Rb2ReF6 (P-3m1): calculated and measured properties

### Lattice constant c
| source | value | notes |
|---|---|---|
| lab | 4.718 Å | single crystal, 100 K, single-crystal X-ray diffraction |
| lab | 4.77 Å | trigonal |
| PBE | 4.921 Å | calculated |
| PBEsol | 4.749 Å | calculated |

### Lattice constant a
| source | value | notes |
|---|---|---|
| lab | 5.993 Å | single crystal, 100 K, single-crystal X-ray diffraction |
| PBEsol | 6.002 Å | calculated |
| PBE | 6.156 Å | calculated |